Calculated properties

pyrite-type manganese ditelluride; PET-OMATPES (a learned potential that was trained on r2SCAN), at its own relaxed structure and not DFT's; volume per atom 29 A^3/atom [experiment: volume 27.89 Å³/atom (diffraction)]
zinc-blende InAs (F-43m); optB88-vdW; volume per atom 29 A^3/atom [experiment: volume 27.79 Å³/atom (diffraction)]
PbCuAsS3 (Pmn21); DFT (PBE); volume per atom 24 A^3/atom [experiment: volume 22.49 Å³/atom (diffraction)]
B2 HoRh; MS2; volume per atom 19 A^3/atom [experiment: volume 19.44 Å³/atom (diffraction)]
orthorhombic barium chromate (Pnma, orthorhombic); DFT (LDA); volume per atom 14 A^3/atom [experiment: volume 15.38 Å³/atom (diffraction)]
vacancy-ordered double perovskite Rb2SnBr6 (Fm-3m); RPBE; volume per atom 42 A^3/atom
B2 LaMg (Pm-3m); DFT (PBE); volume per atom 31 A^3/atom [experiment: volume 31.29 Å³/atom (diffraction)]
LiOH (P4/nmm); optB86b-vdW; volume per atom 9 A^3/atom [experiment: volume 9.08 Å³/atom (diffraction)]
1T-vanadium diselenide; revPBE; volume per atom 31 A^3/atom
monoclinic tungsten dioxide (P2$_1$/c, monoclinic); LAK; volume per atom 11 A^3/atom [experiment: volume 11.09 Å³/atom (diffraction)]
melilite-type Sr$_2$CdGe$_2$OS$_6$; r2SCAN0; volume per atom 24 A^3/atom
SrAl2O4 (P21); DFT (PBEsol); volume per atom 14 A^3/atom [experiment: volume 13.71 Å³/atom (diffraction)]
γ-CuBr (F-43m); BEEF-vdW; volume per atom 25 A^3/atom [experiment: volume 23.09 Å³/atom (diffraction)]
orthorhombic cesium triborate (P2$_1$2$_1$2$_1$, orthorhombic); r2SCAN+rVV10; volume per atom 13 A^3/atom [experiment: volume 13.49 Å³/atom (diffraction)]
trigonal bismuth telluroiodide (P3m1, trigonal); r2SCAN0; volume per atom 40 A^3/atom
tetragonal Nb$_5$Ga$_3$ (I4/mcm, tetragonal); BEEF-vdW; volume per atom 17 A^3/atom [experiment: volume 16.78 Å³/atom (diffraction)]